According to r²SCAN, ErSi [Pnma] has a lowest Grüneisen coefficient of Brillouin-zone-centre vibrations with frequencies exceeding 50 cm⁻¹ of 0.86, a Grüneisen constant of the highest-wavenumber vibration at the Brillouin zone centre of 1.81, a pressure coefficient of the highest zone-center phonon frequency of 6.56 cm⁻¹ per GPa, a maximum zone-center phonon frequency without the nonanalytic correction of 359 cm-1, a pressure slope dν/dP of the highest-wavenumber Raman band of 6.56 cm⁻¹ per GPa and a bulk modulus under hydrostatic pressure of 99 GPa. According to r²SCAN, orthorhombic SrZnO$_2$ [Pnma] has a shear modulus of 55 GPa and a modulus of elasticity of 139 GPa. At the PBEsol level, ZrZn3 [P63/mmc] shows a density of 7.61 g/cc, a decomposition energy (negative if stable) of -18 meV/atom and a N(E$_F$) of 0.44 per eV per atom. According to PBEsol, from the optical spectrum, C15 MgCu$_2$ (wavelength: 800, thickness: 10) has an intraband plasma frequency of 7.44 eV. Measurements on SiC (F-43m) find a refractive index of 2.63 (3C (β), at 671 nm, approximate). Measurements on SiC (phase not stated) find a size of the birefringence of 0.043 (single crystal, at 589 nm). According to an independent-particle absorption spectrum (r²SCAN, shifted to HSE06's gap), 3C-SiC [F-43m] (gap: HSE06, wavelength: 589, thickness: 500) has a calculated offset of the absorption edge above E$_g$ of 3.50 eV, a 589 nm refractive index of 2.53 and a refractive-index anisotropy at 589 nm of 0.000. As measured, CuO (monoclinic, C2/c) has a density of 6.45 g/cm³ (293 K). At the r²SCAN+U level, CuO [Pbcm] shows a density of 6.52 g/cc and a decomposition energy (negative if stable) of 29 meV/atom. In the lab, AgAlS2 (I-42d) shows a band gap of 3.13 eV (single crystal, room-temperature gap). At the HSE06 level, chalcopyrite AgAlS$_2$ shows a calculated E$_g$ of 3.16 eV. According to PBEsol, cubic Ca$_2$InGa [Fm$\bar{3}$m] has a shear modulus of 23 GPa and a modulus of elasticity of 58 GPa. At the G0W0@r²SCAN level, trigonal Cu$_2$Te [P$\bar{3}$m1] shows a G0W0 electron lifetime at 2 eV of 9.1 fs, a single-shot GW inelastic MFP of excited electrons at 2 eV of 10.8 nm, a single-shot GW inelastic MFP of excited electrons at 5 eV of 2.7 nm, a hot-hole lifetime at 2 eV (G0W0) of 8.5 fs and a G0W0 hole inelastic mean free path at 2 eV of 2.1 nm. At the r²SCAN level, Zr3V3O [Fd-3m] shows a shear modulus of 59 GPa and a modulus of elasticity of 154 GPa. According to HSE06, Ruddlesden-Popper SrLa$_2$Al$_2$O$_7$ [I4/mmm] has a calculated E$_g$ of 4.48 eV. At the full matrix elements in PBEsol, on HSE06's bands level, tetragonal Cu$_2$GaAlSe$_4$ [I$\bar{4}$] (carriers: electrons) shows a full-matrix-element electron mobility of 1500 cm²/(V s). At the r²SCAN+rVV10 level, ScZnSb [P4/nmm] shows a density of 6.02 g/cc, a crystal binding energy relative to isolated atoms of 3.39 eV/atom and a N(E$_F$) of 0.369 per eV per atom. According to PBEsol, Rb3KBa4Ti4Nb4O24 [R3m] has a shear modulus of 39 GPa and a modulus of elasticity of 106 GPa. At the r²SCAN+rVV10 level, the (10-11) surface of MoNCl [R3m] shows a surface energy per unit area of 0.22 J/m². At the r²SCAN level, monoclinic La$_3$Cu$_3$BiSb$_3$(100) [C2] (remark: may be polar) shows a surface energy per unit area of 1.02 J/m². At the r²SCAN with independent particles and HSE06's gap, at 589 nm level, Li12B2P3O4(PO4)3 [P21] shows a birefringence at 589 nm (if below the direct band gap) of 0.371 and a real part of the refractive index at 589 nm (provided the direct gap exceeds the photon energy) of 1.96. According to a fit to the RPA's screening (on r²SCAN's bands), hexagonal Ti$_6$O$_9$(BO$_3$)N [P$\bar{6}$] has an inverse screening length of 1.41 Å⁻¹. According to HSE06, ZnP2N4 [R-3] has a calculated lowest direct bandgap of 6.00 eV. Measurements on SiS2 (Ibam) find a formation enthalpy of -250.6 kJ/mol (298 K). According to r²SCAN, cubic SiS$_2$ [I$\bar{4}$3m] has a formation energy per atom of -0.72 eV/atom. At the r²SCAN+rVV10 level, the (01-1) surface of Ga3OBr5 [P-1] shows a surface energy per unit area of 0.15 J/m². At the r²SCAN+rVV10 level, a (10$\bar{1}$2) slab of trigonal (SF$_3$)(BF$_4$) [P$\bar{3}$] (remark: perhaps lowered by a distortion) shows a surface energy per unit area of 0.11 J/m². According to r²SCAN, chalcopyrite CuAlS2 [I-42d] (temperature: 300) has a lattice thermal conductivity along the most conductive direction at 300 K (BTE, r2SCAN) of 7.12 W/mK, a mean κ$_{lat}$ at 300 K with no phonon–isotope scattering (r2SCAN phonon BTE) of 7.07 W/mK, a Γ$_{4ph}$/Γ$_{total}$ of heat-carrying phonons at 300 K (r2SCAN, BTE) of 14.7 %, a κ-weighted median phonon MFP (r2SCAN, BTE, 300 K) of 312.9 nm, an a-axis lattice thermal conductivity at 300 K (r2SCAN, phonon BTE) of 7.12 W/mK and a b-axis lattice thermal conductivity at 300 K from the Boltzmann transport equation with r2SCAN of 7.12 W/mK. At the r²SCAN level, rhombohedral SiB$_2$S$_3$ [R$\bar{3}$] shows a formation energy per atom of -0.54 eV/atom. According to HSE06, orthorhombic ZnGaPS [Pmm2] has an n-type Fermi surface complexity factor N$_v$*K* from HSE06 of 1, a smallest principal electron effective mass (HSE06) of 0.19 m0, an effective mass m* of electrons along the axis of largest mass from the HSE06 hybrid functional of 0.32 m0, a minimum vertical separation between the two lowest conduction bands near the CBM (HSE06) of 2.51 eV, an assured electron complexity factor (HSE06) of 1 and an assured electron DOS mass m$_{de}$ calculated with the HSE06 hybrid functional of 0.25 m0. According to a device simulation on DFT inputs, orthorhombic In$_3$AsP$_2$ [Imm2] (wavelength: 670, thickness: 2000, diameter: 20, bias: 3, gap: HSE06, bands: semilocal, hole mobility: 500) (remark: with an input set by hand) has a photodiode hole mobility μ$_h$ of 500.0 cm²/(V s). According to r²SCAN+rVV10, the (001) surface of Cs2PbCl2F2 [I4/mmm] has a valence band maximum below the vacuum level of 5.69 eV. As measured, HfGeO4 (I41/a) has a volume of 10.34 Å³/atom (diffraction). At the first-order quasi-harmonic phonons in HSE06 (with r²SCAN's k-mesh correction) level, tetragonal HfGeO$_4$ [I4$_1$/amd] shows a quasi-harmonic atomic volume at 300 K (HSE06) of 11.68 Å3/atom and an absolute ratio of negative- to positive-Grüneisen mode contributions to thermal expansion at 300 K (HSE06) of 19 %. According to r²SCAN+rVV10, rhombohedral Na$_9$RhSi$_6$O$_{18}$ [R3] has a volume of 11.4 Å3/atom. In experiments on MoSi2 (I4/mmm), the linear thermal expansion coefficient is 8.25 10⁻⁶/K (293 to 1343 K). At the r²SCAN, quasi-harmonic to first order level, hexagonal MoSi$_2$ shows an average linear CTE at 300 K (r2SCAN) of 7.2 10⁻⁶/K, an average linear thermal expansion coefficient from 300 to 1000 K calculated with r2SCAN of 8.1 10⁻⁶/K, an average Grüneisen parameter at 300 K (r2SCAN) of 1.79 and an isochoric temperature derivative of pressure at 300 K from r2SCAN of 4.68 MPa/K. According to r²SCAN, monoclinic AlBS$_3$ [Cc] has a magnetization M of 0.00 μB/atom. At the r²SCAN level, tetragonal Mg$_2$BeSi$_3$P$_6$ [I$\bar{4}$2d] (temperature: 300) shows a c-axis phonon thermal conductivity κ$_{ph}$ at T = 300 K (Boltzmann transport equation, r²SCAN meta-GGA) of 19.44 W/mK.